We ran HSE06@PBE on BaPdF4 in I4/mcm (-2.25% biaxial strain in the (110) plane) and found that its calculated band gap is 3.43 eV.
When Zn2SSe in P3m1 (uniaxially strained by +1% along [0001]) is calculated with HSE06@PBE, the calculated band gap is 2.43 eV.
We ran r2SCAN+rVV10 on orthorhombic MgGeN2 in Pna21 (-2% biaxial strain in the (001) plane) and found that its calculated band gap is 3.68 eV. Measurements on MgGeN2 (Pna21) find a band gap of 4.28 eV (film, optical transmittance).
We ran AM05 on CdF2 in P42/mnm and found that its calculated band gap is 2.87 eV. As measured, CdF2 (cubic fluorite, Fm-3m) has a band gap of 8.0 eV.
We ran HSE06 hybrid DFT on SnGe5Se6 in Pm (remark: doubtful: the step to a band edge, which was taken from another method's bands, may not hold here) and found that its calculated band gap is 0.41 eV.
When In3GaTeSe3 in Pm is calculated with r2SCAN+D3(BJ), the calculated band gap is 0.66 eV.
We ran PBE+D3(BJ) on sphalerite-type cadmium telluride and found that its calculated band gap is 0.72 eV. As measured, CdTe (F-43m) has a band gap of 1.5 eV (sphalerite, at Γ).
We ran optB88-vdW on ZrSe3 in P21/m (+0.75% uniaxial strain along [100]) and found that its calculated band gap is 0.40 eV. As measured, unstrained ZrSe3 (ZrSe3 type, P21/m) has an optical gap of 1.25 eV.